DFT results

In3Al3SbP2As3 in P31m, (10-10) facet, 12.4 Å slab; PBE; ionization potential 4.97 eV
SnSi5 in Imm2, (010) facet, hydrogen-terminated film, 5.9 Å thick; PBEsol; ionization potential 4.33 eV
BiSbSeTe2 in R3m, atomically thin sheet, N = 2 layers; LDA (remark: doubtful); ionization potential 4.96 eV
GaAlPSb in R3m, (11-20) surface, 8.3 Å film; PBEsol; ionization potential 5.03 eV
t-zirconium(IV) oxide, (100) facet, 5.4 Å slab; LAK; ionization potential 5.02 eV
berndtite (stannic sulfide) in P-3m1, atomically thin sheet, 1 monolayer; r2SCAN+D3(BJ); ionization potential 7.06 eV [expt.: SnS2 (P-3m1): ionisation energy = 6.44 eV (single crystal, 300 K, slight surface contamination, possible band bending, XPS)]
ilmenite magnesium metastannate, (0001) facet, 19.0 Å slab; PBE; ionization potential 6.12 eV
cubic barium difluoride, (111) facet, 14.4 Å slab; PBEsol; ionization potential 7.27 eV
CaCd2C3N6 in C2/m, (010) facet, 10.7 Å slab; SCAN; ionization potential 5.51 eV
ordered Sb2Se0.5Te2.5 in C2/m, (010) facet, 8.5 Å slab; WC; ionization potential 4.77 eV
1T-PtSe2 in P-3m1, sheet, 2 layers; LDA; ionization potential 5.03 eV
cuprite (red copper oxide), (111) facet, 7.3 Å slab; PBEsol; ionization potential 4.89 eV [expt.: ionisation energy = 5.62 eV (cuprite, simple cubic, (111) face, 300 K, photoemission with 6 eV laser light)]
K2MgH2F2 in I4/mmm, (001) facet, 6.6 Å slab; HSE06@PBE; ionization potential 5.08 eV
Li4AlTaO6 in Amm2, (010) facet, 15.5 Å slab; LDA; ionization potential 5.42 eV
rhombohedral dibismuth triselenide, atomically thin sheet, N = 2 layers; r2SCAN; ionization potential 5.76 eV
ordered ZnS0.75Se0.25 in P3m1, (11-20) facet, 7.7 Å slab; r2SCAN; ionization potential 6.34 eV